DFT results

ScMgNO (P4/mmm, no. 123) (-1.2% uniaxial deformation along [001]) was studied in SCAN, where its volume per atom equals 10 Å³/atom.
Within r2SCAN, wurtzite-kesterite ZnAg2SiS4 is found to have a volume per atom of 21 Å³/atom.
Within PBEsol+U, MoBa3O6 (R-3, no. 148) is found to have a volume per atom of 18 Å³/atom.
Within PET-MAD-S 1.6 (machine-learned potential), Zn2C (P6_3/mmc, no. 194) is found to have a volume per atom of 14 Å³/atom.
Within PBE0, Hg2CdMgSe4 (I-42m, no. 121) (-0.8% uniaxial deformation along [100]) is found to have a volume per atom of 28 Å³/atom.
ZnLi2GeTe4 (I-42m, no. 121) was studied in PBEsol+U, where its volume per atom equals 29 Å³/atom.
rock-salt gallium nitride was studied in LDA, where its volume per atom equals 9 Å³/atom. Measurements on GaN (P63mc) find a volume of 11.52 Å³/atom (diffraction).
Within HSE06, Ga5AlP4As2 (P3m1) (+1% uniaxial strain along [11-20]) is found to have a volume per atom of 22 Å³/atom.
Within GFN1-xTB (tight binding), TiO (P-6m2) is found to have a volume per atom of 10 Å³/atom. In the lab, TiO (Fm-3m) shows a volume of 9.89 Å³/atom (diffraction).
Within PET-OMat-S (machine-learned potential), PtSi2 (Fm-3m, no. 225) is found to have a volume per atom of 17 Å³/atom.
Within LDA, ZnMnS2 (P-4m2, no. 115) is found to have a volume per atom of 18 Å³/atom.
Within PBEsol, Pb3ZnS2Te2 (R3m) is found to have a volume per atom of 34 Å³/atom.